Computed values

HSE06 hybrid DFT run on L21 Ni₂CuSb (remark: without LO-TO splitting) finished: maximum zone-center phonon frequency (no LO-TO splitting) = 214 cm⁻¹
MS-PBEl run on Ga4NP2Sb (P3m1) finished: ΔHf = -0.1 eV/atom
DFT (PBEsol) run on Y₂RhSi (Amm2) finished: transverse acoustic velocity vT in polycrystalline form = 2.234 km/s, Debye temperature from elastic wave velocities = 270.4 K
r2SCAN meta-GGA run on CsKC₈N₆ (Cm) finished: ΔHf = 0.0 eV/atom
r2SCAN+D3(BJ) run on orthorhombic perovskite YInO₃, under biaxial strain of -1.6% in the (010) plane finished: volume per atom = 13 Å³/atom; vs observed: unstrained YInO3 (P63cm): volume = 13.86 Å³/atom (diffraction)
optB88-vdW run on SnPt2Se6 (C2/m) (remark: doubtful: the gap is so narrow that the bands may be inverted) finished: electron band mass = 0.38 m_0
rev-vdW-DF2 run on PdPtCl₆ (R-3) (remark: without LO-TO splitting) finished: maximum zone-center phonon frequency (no LO-TO splitting) = 303 cm⁻¹
SevenNet-0 (machine-learned potential) run on TiNiSi₄ (P4/mmm) finished: compression modulus = 136 GPa